First-principles data

| Compound | Space group | Theory | V/N [Å3/atom] | measured |
|---|---|---|---|---|
| Cr2CoNi5 | I4/mmm, no. 139 | MEAM (force field) | 11.1 | - |
| Ca2Ir2RuAu | C2/m | vdW-DF-cx | 18.2 | - |
| Zr2ZnIn | Pmmm | DFT-PBEsol | 19.4 | - |
| MgAgAs-type ErAuSn | - | DFT-PBEsol | 24.6 | volume 24.02 Å³/atom (diffraction) |
| Ba2MgMoO6 | Fm-3m | hybrid DFT (HSE06) | 13.2 | - |
| Pd8Au3 | C2/m | MACE-MPA-0 (machine-learned potential) | 16.2 | - |
| Ti6VRh5 | Cmmm, no. 65 | DFT-PBEsol | 14.3 | - |
| ErAgTe2 | P-421m, no. 113 | DFT-PBEsol | 28.3 | - |